Simulation summary

At the CHGNet 0.3.0 (machine-learned potential) level, B₆As₅Sb (Cm) (under biaxial strain of -1% in the (001) plane) shows a strain energy per atom of 1.357 meV/atom and an average in-plane stress (σxx + σyy)/2 (tensile > 0) of -1.488 GPa.

According to r2SCAN+D3(BJ), W3VS6Se2 (P3m1) (at 2 GPa) has a volumetric change of -3.701 %.

According to LDA, hexagonal hafnium diboride has a D(E) averaged from about 0.2 eV below to about 0.2 eV above EF of 0.104 states/eV per atom.

According to r2SCAN, W2B3 (Imm2) (+0.5% biaxial strain in the (100) plane) has a unit-cell parameter a of 3.029 Å, a length of lattice vector b of 3.100 Å, a unit-cell parameter c of 10.43 Å, a D_calc of 13.57 g cm⁻³, a mean NN distance of 1.990 Å and a d_min(W–first shell) of 2.258 Å.

At the r2SCAN level, pyrite-type platinum pernitride shows an electron band mass of 0.57 m₀.

According to HSE06, SnAlAgS₄ (C2) (cell parameters taken from AgAlGeS₄) has a calculated band gap of 2.11 eV.

According to PBE0, phosphorus (R-3m) (+2.4% axial strain in the [0001] direction) has a calculated direct band gap of 4.867 eV. Experiment gives unstrained P (black phosphorus (orthorhombic), Cmce) a band gap of 0.33 eV (4.4 K, scanning tunneling spectroscopy).

At the PBEsol level, ZrCr₂S₄ (C2/m) (FM spin arrangement) shows a calculated band gap of 0.00 eV.

At the HSE06 level, Sn₂PbSrO₆ (I-42m) (under biaxial strain of +1.5% in the (100) plane) shows a calculated band gap of 2.79 eV.

At the r2SCAN level, MoCoSi (Pnma) shows a D(E) averaged from about 0.4 eV below to about 0.4 eV above EF of 0.773 states/eV per atom.

According to PET-OMAD-S (machine-learned potential), SrIr2B2 (Fddd) (+4.5% biaxial strain in the (001) plane) has a volume per atom of 15.7 Å³/atom. When unstrained SrIr2B2 (Fddd) is measured, the volume is 15.19 Å³/atom (diffraction).

According to BEEF-vdW, NbTi₃C₂N₂ (R3m) (-1.5% axial strain in the [11-20] direction) has a D(E) averaged from about 0.2 eV below to about 0.2 eV above EF of 0.381 states/eV per atom.

According to vdW-DF, Mg5TeSe4 (Immm) (+1% biaxial strain in the (100) plane) has a calculated band gap of 1.01 eV.

According to TASK, BiPTe2S4 (P1) has a calculated band gap of 1.64 eV.

According to r2SCAN, Cu₄Y₂As₅ (I4/mmm) has a volume per atom of 17.8 Å³/atom.

At the r2SCAN level, V₃TaMo₂C₄ (P-3m1) shows a ΔEf of -0.33 eV atom⁻¹.

According to HSE06, lithium orthotantalate (Pm) has a calculated band gap of 2.02 eV. Measurements on Li3TaO4 (alloy, Fm-3m) find a band gap of 4.65 eV.

At the r2SCAN0 level, V₂ZnMgO₆ (Amm2) (magnetic ordering: UUD) shows a maximum local spin moment of 1.042 μ_B.

At the r2SCAN level, Cu2ZnGeS4 (Ama2) (+1.5% biaxial strain in the (100) plane, other dimensions held) shows a D(E) averaged from about 0.4 eV below to about 0.4 eV above EF of 0.309 states/eV per atom, a strain energy per atom of 3.727 meV/atom and an average in-plane stress (σxx + σyy)/2 (tensile > 0) of 2.170 GPa.

At the HSE06 level, GaCdSc (P-6m2) shows a D(E) averaged from about 0.2 eV below to about 0.2 eV above EF of 0.396 states/eV per atom and a mean Fermi speed of 8.139 10⁵ m/s.

At the SCAN+rVV10 level, HfSi₅N₈ (I-4) (under biaxial strain of +3% in the (001) plane) shows a strain energy per atom of 17.78 meV/atom and an average in-plane stress (σxx + σyy)/2 (tensile > 0) of 9.512 GPa.

At the r2SCAN+D3(BJ) level, BiSb₃S₃ (R-3m) (under biaxial strain of +1% in the (0001) plane) shows a volume per atom of 27.1 Å³/atom.

According to MACE-MPA-0 (machine-learned potential), Sc₂Ca₃O₆ (I4/mmm) (remark: without LO-TO splitting) has an ω_max(Γ) of 710 1/cm.

At the revTPSS level, NiCoV₂Si₂ (P-4m2) (remark: doubtful) shows a net magnetic moment μ of 0.13 μB/atom.

At the rSCAN level, Co₂TiTa (Pmmm) (ordered P4/mmm structure) shows a D(E) averaged from about 0.4 eV below to about 0.4 eV above EF of 1.336 states/eV per atom.

At the MS-B86bl level, cubic barium metaplumbate shows a D(E) averaged from about 0.2 eV below to about 0.2 eV above EF of 0.246 states/eV per atom.

According to HSE06, CaPdBN (P4/nmm) (+3% biaxial strain in the (110) plane, other dimensions held) has an average in-plane stress (σxx + σyy)/2 (tensile > 0) of 7.608 GPa.

At the mBEEF level, Sc₂BaTe₄O₁₂ (P-1) (-2.4% axial strain in the [100] direction) shows a median photon energy of the optical transitions of 7.759 eV.

At the PET-OMat-S (machine-learned potential) level, Cd₂Mg₂S₃Se (R3m) shows a lowest optical-branch frequency at the BZ center (negative for an imaginary mode) of 32.00 1/cm.

According to PET-MAD-S 1.6 (machine-learned potential), hexagonal strontium nickelate (P6₃/mmc) (under biaxial strain of +0.8% in the (11-20) plane) has a strain energy per atom of 1.268 meV/atom and an average in-plane stress (σxx + σyy)/2 (tensile > 0) of 2.052 GPa.

According to HSE06, Ba₄AsTe₂I (I4/mmm) has an electron band mass of 0.36 m₀.

At the HSE06 level, Ni₆Pd₄Co₃Fe (Pm) (remark: doubtful: the cell isn't fully relaxed) shows a volume per atom of 12.9 Å³/atom.